Computed values

With DFT (PBEsol), we obtain for InGa₃Sb₄ (indium gallium antimonide) (P-4m2) a lowest optical phonon at the zone centre (negative if imaginary) of 37.90 cm⁻¹.

With PET-OMAD-S+D3(BJ) (machine-learned potential), we obtain for LuTaO₄ (lutetium tantalum oxide) (P-4m2) (pressurized to 5 GPa) a lowest optical phonon at the zone centre (negative if imaginary) of 71.79 cm⁻¹.

Calculations on Mo₂Al intermetallic (I4/mmm) with PET-OMat-S (machine-learned potential) yield a lowest optical phonon at the zone centre (negative if imaginary) of 173.2 cm⁻¹.

With PET-MAD-S 1.6 (machine-learned potential), we obtain for a two-dimensional (2D) nanosheet of BN (+3% equibiaxial in-plane strain) a lowest optical phonon at the zone centre (negative if imaginary) of 718.4 cm⁻¹.

With SevenNet-l3i5 (machine-learned potential), we obtain for orthorhombic BaO₃Ti ((100) biaxial strain, ε = -2.4%) a lowest optical phonon at the zone centre (negative if imaginary) of -194.7 cm⁻¹.

With MEAM (force field), we obtain for fct FePt (under biaxial strain of +1.6% in the (001) plane, other dimensions fixed) a lowest optical phonon at the zone centre (negative if imaginary) of 164.3 cm⁻¹.

Calculations on CNNbSi (R3m) with PET-OMat-S (machine-learned potential) yield a lowest optical phonon at the zone centre (negative if imaginary) of 151.9 cm⁻¹.

With PET-OMat-S (machine-learned potential), we obtain for Ge₂IrNi₂PtSi₂ (Pm) a lowest optical phonon at the zone centre (negative if imaginary) of 93.92 cm⁻¹.

Calculations on HfVO₄ (hafnium vanadium oxide) (Pmc2₁) with PET-OMat-S (machine-learned potential) yield a lowest optical phonon at the zone centre (negative if imaginary) of 20.88 cm⁻¹.

Calculations on HgSeTeZn (R3m) with DFT-LDA yield a lowest optical phonon at the zone centre (negative if imaginary) of 23.90 cm⁻¹.

With PET-OMat-S (machine-learned potential), we obtain for Li₃LaBi₂ intermetallic (P-3m1) (under biaxial strain of +2% in the (0001) plane, other dimensions fixed) a lowest optical phonon at the zone centre (negative if imaginary) of 57.34 cm⁻¹.

With SevenNet-0 (machine-learned potential), we obtain for Rb₃K₃Ag₂O₂ (rubidium potassium silver oxide) (P-4m2) a lowest optical phonon at the zone centre (negative if imaginary) of 35.32 cm⁻¹.

Calculations on COPbSn (P3m1) with DFT-LDA yield a lowest optical phonon at the zone centre (negative if imaginary) of 46.26 cm⁻¹.

Calculations on tetragonal O₃SrTi (I4/mcm) ((001) biaxial strain, ε = -1.5%) with DFT (PBEsol) yield a lowest optical phonon at the zone centre (negative if imaginary) of -119.8 cm⁻¹, a mean electronic relative permittivity of 6.353, a long-wavelength refractive index (mean over directions) of 2.521 and a birefringence (extraordinary less ordinary index) of -0.015. In experiments on unstrained O3SrTi (Pm-3m), the electronic permittivity is 6.2 (square of refractive index) and the refractive index is 2.41 (visible light). In experiments on unstrained O3SrTi (phase not stated), the size of the birefringence is 0.0024 (single crystal, fully 18O-substituted, approximate low-temperature maximum, under 1.40 kV/cm along [110], rotating analyzer).

With SevenNet-0+D3(BJ) (machine-learned potential), we obtain for Ru₂S₂SeSn (Pc) a lowest optical phonon at the zone centre (negative if imaginary) of 48.65 cm⁻¹.

With MEAM (force field), we obtain for NiCu₂ intermetallic (I4/mmm) ((001) biaxial strain, ε = +0.8%) a lowest optical phonon at the zone centre (negative if imaginary) of 143.7 cm⁻¹.

With CHGNet 0.3.0 (machine-learned potential), we obtain for CsCl-type AlRu ((111) biaxial strain, ε = +1%) a lowest optical phonon at the zone centre (negative if imaginary) of 151.5 cm⁻¹.

Calculations on a two-dimensional (2D) nanosheet of SSeW (+1.6% equibiaxial in-plane strain) with GFN1-xTB (tight binding) yield a lowest optical phonon at the zone centre (negative if imaginary) of 208.9 cm⁻¹.

Calculations on AgInSn intermetallic (Cm) with PET-OMat-S (machine-learned potential) yield a lowest optical phonon at the zone centre (negative if imaginary) of 34.27 cm⁻¹.

With DFT (PBEsol), we obtain for BrIRb₂ (P4/mmm) (constrained to the Cs₂BrI lattice) a lowest optical phonon at the zone centre (negative if imaginary) of 20.93 cm⁻¹ and a mean electronic relative permittivity of 2.518.

With GFN1-xTB (tight binding), we obtain for GeSi₇ (Pm) (uniaxial [001] strain of +2.4%) a lowest optical phonon at the zone centre (negative if imaginary) of 75.65 cm⁻¹.

With DFT (PBE), we obtain for α-quartz GeO₂ a lowest optical phonon at the zone centre (negative if imaginary) of 111.6 cm⁻¹, a mean electronic relative permittivity of 3.125, a long-wavelength refractive index (mean over directions) of 1.768 and a birefringence (extraordinary less ordinary index) of 0.031. In experiments on GeO2 (P3221), the refractive index is 1.735 (quartz) and the size of the birefringence is 0.04 (hexagonal). In experiments on GeO2 (P42/mnm), the electronic permittivity is 4.4 (along c).

With PET-OMat-S (machine-learned potential), we obtain for TaRuCoAl intermetallic (P4mm) a lowest optical phonon at the zone centre (negative if imaginary) of 140.7 cm⁻¹.

With r²SCAN+D3(BJ)-ATM, we obtain for wurtzite GaN (P6₃mc) ((0001) biaxial strain, ε = +0.75%) a lowest optical phonon at the zone centre (negative if imaginary) of 143.2 cm⁻¹, a mean electronic relative permittivity of 5.441 and a long-wavelength refractive index (mean over directions) of 2.333. When unstrained GaN (P63mc) is measured, the electronic permittivity is 5.5. When unstrained GaN (wurtzite, P63mc) is measured, the refractive index is 2.33 (visible range).